1. magnesium tin nitride (space group Pna2₁), H interstitial defect (Hᵢ): DFT-r2SCAN volume that one added H atom takes up 11.7 Å³, change of the cell's net moment with one H atom added 0.00 μB
2. Ga₁₅NiSi₈Te₈ (space group C2): r²SCAN+rVV10 volume 25 Å³ per atom
3. Mn₇Si₃O₁₄ (space group P2₁), neutral Si vacancy (V_Si), in the silicon-rich limit: DFT-r2SCAN formation energy 6.0 eV
4. Ag₄TeO₅ (space group C2/c): DFT-r2SCAN shear modulus 13 GPa, Young's modulus 36 GPa
5. Sn₃FeMn₄ (space group P3̄1m): DFT-r2SCAN shear modulus 33 GPa, Young's modulus 83 GPa
6. ZnCd₅O₆ (space group P31m): DFT-HSE06 calculated band gap 1.2 eV [experimental value: ZnCd5O6 (alloy, Fm-3m): band gap = 1.09 eV (film, ARPES)]
7. TiVO3 (space group R-3): r²SCAN+U bulk modulus 190 GPa
8. Zr3TaZn8 (space group R3m): DFT-r2SCAN density 8.44 g/cm³, energy above competing phases 27 meV/atom, cohesive energy 3.36 eV/atom, states at Fermi level 0.39 per eV per atom